With DFT-r2SCAN, we obtain for γ-titanium monoaluminide [P4/mmm, tetragonal] (uniaxially strained by -1% along [110]) a volume of 16 Å³/atom. With DFT-PBEsol, we obtain for L10 TiGa [P4/mmm, tetragonal] a volume of 15 Å³/atom. Experiment gives unstrained TiN (Fm-3m) a volume of 9.49 Å³/atom (diffraction). Calculations on delta-titanium(III) nitride (ε_biax = +1% in the (110) plane) with GFN1-xTB (tight binding) yield a volume of 9 Å³/atom. Experimentally, Ag (P63/mmc) has a volume of 17.81 Å³/atom (diffraction). Calculations on 2H-metallic silver with rSCAN yield a volume of 17 Å³/atom. In experiments on LaCuO2 (R-3m) at ambient pressure, the volume is 18.10 Å³/atom (diffraction). With DFT-r2SCAN, we obtain for delafossite LaCuO₂ (at 8 GPa) a volume of 17 Å³/atom. With DFT-PBEsol, we obtain for IrCuAl2 [P4/mmm] a volume of 13 Å³/atom. Calculations on AlNbCP [P3m1, trigonal] with DFT-PBEsol yield a volume of 16 Å³/atom. With DFT-r2SCAN, we obtain for NbTaVC₂ [R3m, rhombohedral] a volume of 12 Å³/atom. Measurements on BAs (F-43m) find a volume of 13.63 Å³/atom (diffraction). Calculations on cubic boron monoarsenide with GFN1-xTB (tight binding) yield a volume of 13 Å³/atom. Experimentally, unstrained Si (Fd-3m) has a volume of 20.02 Å³/atom (298 K, diffraction). With DFT-r2SCAN, we obtain for hexagonal diamond elemental silicon (uniaxially strained by +0.5% along [112̄0]) a volume of 20 Å³/atom. Experimentally, SrS (Fm-3m) has a volume of 27.26 Å³/atom (diffraction). Calculations on rock-salt strontium monosulfide [Fm3̄m, cubic] with DFT-PBE yield a volume of 28 Å³/atom. With DFT-r2SCAN, we obtain for ZrTi₂C₃ [P3̄m1, trigonal] a volume of 11 Å³/atom. Calculations on Al₃PN₂ [P3m1, trigonal] with DFT-PBE yield a volume of 13 Å³/atom. Experimentally, ScRu (Pm-3m) has a volume of 16.43 Å³/atom (diffraction). With DFT-PBEsol, we obtain for B2 ScRu a volume of 16 Å³/atom. Experiment gives NaF (Fm-3m) a volume of 12.49 Å³/atom (341 K, diffraction). With r²SCAN+D4, we obtain for rock-salt NaF [Fm-3m] a volume of 12 Å³/atom. Calculations on ZrGeC₂ [P3m1, trigonal] with PET-OMAD-S (machine-learned potential) yield a volume of 14 Å³/atom. Calculations on Al₂BAs₃ [I4̄m2, tetragonal] with DFT-PBEsol yield a volume of 20 Å³/atom. With DFT-PBEsol, we obtain for half-Heusler ScNiSb a volume of 18 Å³/atom. With GFN1-xTB (tight binding), we obtain for InAl2PAs2 [I-4m2] a volume of 23 Å³/atom. With PET-OMat-S (machine-learned potential), we obtain for barium lithium fluoride [Pm3̄m, cubic] (uniaxially strained by +1% along [001]) a volume of 13 Å³/atom. Experiment gives ScAg4 (I4/m) a volume of 17.58 Å³/atom (diffraction). Calculations on ScAg₄ [I4/m, tetragonal] with vdW-DF-C09 yield a volume of 17 Å³/atom. With DFT-PBEsol, we obtain for B20 PtAl [P2₁3, cubic] a volume of 14 Å³/atom. Measurements on unstrained GaAs (F-43m) find a volume of 22.59 Å³/atom (diffraction). With PET-OMAD-S+D3(BJ) (machine-learned potential), we obtain for zinc-blende GaAs [F-43m] (-1.5% uniaxial strain along [001]) a volume of 22 Å³/atom. With DFT-PBEsol, we obtain for B₄P₃N [P4̄3m, cubic] a volume of 10 Å³/atom. Experiment gives TiPt (Pm-3m) a volume of 16.26 Å³/atom (diffraction). Calculations on B19 TiPt with EAM (force field) yield a volume of 16 Å³/atom. Experimentally, unstrained Ga (Cmce) has a volume of 19.47 Å³/atom (diffraction). Calculations on Ga [Cmce] (-1% uniaxial strain along [100]) with revPBE+D3(BJ) yield a volume of 19 Å³/atom. Measurements on K4ZnAs2 (R-3m) at ambient pressure find a volume of 36.67 Å³/atom (293 K, diffraction). Calculations on K4ZnAs2 [R-3m] (at 1 GPa) with SevenNet-0 (machine-learned potential) yield a volume of 35 Å³/atom. Experiment gives BaSe (Fm-3m) a volume of 35.94 Å³/atom (diffraction). Calculations on rock-salt barium monoselenide [Fm3̄m, cubic] with r²SCAN+D4 yield a volume of 36 Å³/atom. Calculations on magnesium germanium nitride [P3m1, trigonal] with DFT-PBEsol yield a volume of 12 Å³/atom. With DFT-PBE, we obtain for LiPF6 [R-3] a volume of 12 Å³/atom. Calculations on Al3Cu [Pm-3m] with EAM (force field) yield a volume of 14 Å³/atom. With DFT-r2SCAN, we obtain for Ti₂AlB₆ [R3̄m, rhombohedral] a volume of 8 Å³/atom.